Computed values

Within DFT (LDA), Ta₂Nb₂Si₃Ge (Pm) is found to have a calculated band gap of 0.00 eV.
CoPd₂Si₆ (Immm) (under an applied pressure of 2.5 GPa) was studied in DFT (r2SCAN), where its calculated band gap equals 0.00 eV.
rock salt NaCl (Fm3̄m) (under an applied pressure of 3 GPa) was studied in DFT (r2SCAN), where its calculated band gap equals 6.45 eV. In the lab, NaCl (Fm-3m) at ambient pressure shows a band gap of 8.8 eV (single crystal, approximate, from Wannier-Mott exciton series limit).
Within hybrid DFT (HSE06), a sheet of ThTe3 is found to have a calculated band gap of 1.43 eV.
Within WC, CsAuCuCl₃ (Ama2) (+0.8% uniaxial strain parallel to [100]) is found to have a calculated band gap of 1.21 eV.
Ba2CoWO6 (Fm-3m) (-1.5% biaxial strain in the (001) plane) was studied in DFT (PBEsol), where its calculated band gap equals 0.00 eV. Experiment gives unstrained Ba2CoWO6 (Fm-3m) an optical gap of 2.6 eV (single crystal, surface photovoltage at room temperature).
Ba4PtO6 (R-3c) was studied in DFT (PBE), where its calculated band gap equals 1.83 eV.
alpha-trisilicon tetranitride (-1.6% biaxial strain parallel to (101̄0)) was studied in HSE06@PBE, where its calculated band gap equals 5.93 eV. In the lab, unstrained Si3N4 (P31c) shows an optical gap of 5.6 eV (powder, diffuse reflectance edge).
Within hybrid DFT (HSE06), TlGa₃AlN₅ (R3m) is found to have a calculated band gap of 0.79 eV.
GaAl₂Sb₃ (I4̄m2) (+1% uniaxial strain parallel to [001]) was studied in DFT (LDA), where its calculated band gap equals 0.59 eV.
Within PBE0, Cd2SeTe (P-4m2) is found to have a calculated band gap of 1.83 eV.
Within DFT (r2SCAN), Ag₂AuSn (Pmmn) is found to have a calculated band gap of 0.00 eV.